First-principles data

When WSSe (alloy, P63/mmc) is measured, the optical gap is 1.77 eV (1 layer, micro-photoluminescence peak). rev-vdW-DF2 gives WSSe (space group P3m1) (under biaxial strain of +2.4% in the (0001) plane, other dimensions fixed) a computed lowest direct band-gap energy E_dir of 0.880 eV.
DFT (PBE) gives IrCoCu2Al4 (space group Cmm2) (+2.25% uniaxial strain along [010]) an a of 5.046 angstrom, a lattice constant b of 8.216 angstrom, a c-axis length of 5.128 angstrom, a crystal density of 7.593 g/cc, a ⟨dNN⟩ of 2.532 angstrom and a minimum first-shell distance around Co of 2.542 angstrom.
DFT (r2SCAN) predicts that Pb3Sn (space group C2/m) has a volume per atom of 30.3 Å3/atom.
MACE-MPA-0 (machine-learned potential) predicts that ordered Sn0.3Ge0.3Si0.4 (space group Imm2) has a volume per atom of 25.2 Å3/atom.
PBE+D3(BJ) gives ordered Mg0.5Zn0.5O (space group P3m1) a bulk modulus B of 130 GPa.
DFT (r2SCAN) predicts that MgZnHf2O6 (space group R3) (biaxial ε∥ = -2.4%, (0001) plane) has an a of 5.177 angstrom, a c-axis length of 14.34 angstrom, a crystal density of 8.125 g/cc, a ⟨dNN⟩ of 2.003 angstrom, a minimum first-shell distance around Zn of 2.031 angstrom and a distance from zinc to the furthest atom in its first coordination sphere of 2.246 angstrom.
MACE-MPA-0+D3(BJ) (machine-learned potential) predicts that Pb2TiSnO6 (space group Fm-3m) has a lowest zone-center optical phonon frequency (negative if imaginary) of -147.3 cm⁻¹.
DFT (PBEsol) predicts that an atomically thin sheet of Ge2P2Te (remark: doubtful) has a density of states within about 0.2 eV of the Fermi energy of 0.361 states/eV per atom.